First-principles data

TiHf2C2N (space group P3m1)
functional: r²SCAN
lattice parameter along the a axis: 3.195 angstrom
c-axis lattice parameter: 7.800 angstrom

Zr5Te4 (space group I4/m)
functional: r²SCAN
average volume per atom: 25.4 A^3/atom
measured: volume 24.74 Å³/atom (293 K, diffraction)

TaMo4CN4 (space group P3m1), neutral Mo vacancy (site 4 of 4), 40-atom cell
functional: r²SCAN+D3(BJ)
electronic density of states near the Fermi level (within about 0.4 eV): 0.411 states/eV per atom

Li2YO6I(11-20) surface (space group R-3), t_film = 5.1 Å
functional: SG4
ionisation energy: 5.98 eV

AgAl4InSe8 (space group P-42m)
functional: GGA-PBEsol
average electron effective mass: 0.18 m₀

Fe5WSi4(110) surface (space group P4/mmm), t_film = 5.8 Å
functional: HSEsol
calculated VBM–CBM gap: 0.00 eV

RhPd2In4 (space group I4/mmm), neutral C interstitial, 28-atom cell
functional: optB88-vdW
electronic density of states near the Fermi level (within about 0.4 eV): 0.458 states/eV per atom

CaPt2GaSi(100) surface (space group P4/nmm), t_film = 6.2 Å
functional: GGA-PBEsol
specific surface energy: 1.18 J/m2